Crystal; Symmetry; Case; Theory; Remark; Result; experiment
tetragonal WO3; P4/ncc, #130; uniaxial strain ∥ [100]: +3.6%; PBEsol; -; "lattice constant c 7.775 Å; density 6.841 g/cm³; mean distance to the nearest neighbour 1.847 Å; shortest distance from W to its first shell of neighbours 1.780 Å; longest distance from W to its first shell of neighbours 2.107 Å; mean transverse strain -1.272 %"; "unstrained WO3 (P4/ncc): a = 5.288, c = 7.863 Å (diffraction); unstrained WO3 (monoclinic, P21/c): density 7.2 g/cm³"
TiIrSi; Pnma, #62; uniaxial strain ∥ [001]: -0.5%; MGGAC; -; density of states within about 0.4 eV of the Fermi level 0.592 states/eV per atom; -
CaMoSe4; I4_1/a, #88; -; LC-ωPBE; -; calculated band gap 4.93 eV; -
Cl; I-43m; -; r2SCAN+D3(BJ); -; electron effective mass 1.04 electron masses; -
L12 Ni3Fe; Pm-3m, #221; +4.5% (111) biaxial strain; HSE06; -; volume 12.1 Å³ per atom; unstrained Ni3Fe (Pm-3m): volume 11.14 Å³/atom (diffraction)
CoNiPt2; P-6m2; -; MACE-MPA-0 (machine-learned potential); -; bulk modulus 219 GPa; -
CuPtNi2Al2; Amm2, #38; -; HSE06; -; elastic Debye temperature 377.2 K; -
ordered In0.2Ga0.8P0.4As0.6; Imm2, #44; -3% (001) biaxial strain; PET-OMAD-S (machine-learned potential); -; volume 22.0 Å³ per atom; -
InB7P6As2; P3m1, #156; +0.8% (0001) biaxial strain; SCAN; -; density of states within about 0.4 eV of the Fermi level 0.107 states/eV per atom; -
Ge4P5N3; R3, #146; -; SCAN; -; calculated band gap 0.00 eV; -
ordered K0.5Na0.5BiTi2O6; Amm2, #38; -; DD-RSH-CAM; -; calculated band gap 4.94 eV; -
AlB2-type YB2; P6/mmm; -; PET-OMat-S (machine-learned potential); -; bulk modulus 150 GPa; -
TaV4Mo; Cmmm, #65; -; r2SCAN; -; "density of states within about 0.2 eV of the Fermi level 1.197 states/eV per atom; shear modulus (Hill average) 57.67 GPa; Young's modulus (Hill average) 158.2 GPa; Poisson's ratio (Hill average) 0.371; longitudinal speed of sound in a polycrystal 5.548 km/s; transverse speed of sound in a polycrystal 2.509 km/s"; -
TaRuCu4; F-43m, #216; -; PBEsol; -; bulk modulus 226 GPa; -
CrTa4NbB6; P2/m, #10; -; PET-OMat-S (machine-learned potential); without LO-TO splitting; highest zone-center phonon 696 cm⁻¹; -
Cr3Au; Pm-3n; -; PET-OMat-S (machine-learned potential); -; "longitudinal speed of sound in a polycrystal 4.532 km/s; transverse speed of sound in a polycrystal 2.104 km/s; elastic Debye temperature 290.8 K"; -